{"compound": "Pb2NbO2(SeO3)2Cl", "space_group": "P21", "method": "r2SCAN", "formation energy [eV per atom]": -1.57}
{"compound": "tetragonal lanthanum copper oxyselenide", "space_group": "P4/nmm, no. 129", "method": "AM05", "lattice constant a [Å]": 4.018, "lattice constant c [Å]": 8.661, "experiment": "a = 4.067, c = 8.797 Å (powder, X-ray diffraction)"}
{"compound": "pyrite-type nickel diselenide", "method": "r2SCAN-L", "net magnetic moment [μB per atom]": 0.00}
{"compound": "ZnCr2O4", "space_group": "Fd-3m", "method": "vdW-DF3-opt2", "elastic constant C33 [GPa]": 258, "elastic constant C44 [GPa]": 70.6, "elastic constant C66 [GPa]": 70.6}
{"compound": "orthorhombic Bi2 Pb3 S6", "space_group": "Cmcm, no. 63", "method": "PBE0", "remark": "it relaxed far from the starting structure", "formation energy [eV per atom]": -0.47}
{"compound": "chalcopyrite AgAlSe2", "space_group": "I-42d", "method": "LAK", "formation energy [eV per atom]": -0.76}
{"compound": "monoclinic dimolybdenum trisulfide", "space_group": "P21/m, no. 11", "method": "PBE", "formation energy [eV per atom]": -0.71, "experiment": "formation enthalpy = -406.7 kJ/mol (monoclinic, 298 K)"}
{"compound": "cubic rubidium tetrahydroborate", "space_group": "F-43m, no. 216", "method": "r2SCAN", "bulk modulus [GPa]": 14, "experiment": "RbBH4 (Fm-3m): bulk modulus = 14.5 GPa"}
{"compound": "chalcopyrite silver indium diselenide", "space_group": "I-42d, no. 122", "method": "HSE06", "calculated least direct gap [eV]": 0.97, "experiment": "band gap = 1.24 eV (chalcopyrite, 300 K)"}
{"compound": "monoclinic chromium difluoride", "space_group": "P21/c, no. 14", "method": "PBEsol", "calculated least direct gap [eV]": 1.38}
{"compound": "cubanite (CuFe2S3)", "space_group": "Pnma, no. 62", "method": "PBE+U", "spin moment of Fe [μB]": 3.36, "experiment": "ordered moment = 3.2 μB (for Fe, roughly)"}
{"compound": "cubic silicon pyrophosphate", "space_group": "Pa-3, no. 205", "method": "r2SCAN+D4", "remark": "without LO-TO splitting", "highest zone-center phonon frequency [cm⁻¹]": 1368, "experiment": "highest zone-centre phonon = 1234 cm⁻¹ (cubic, polycrystal, Ag mode, Raman spectroscopy)"}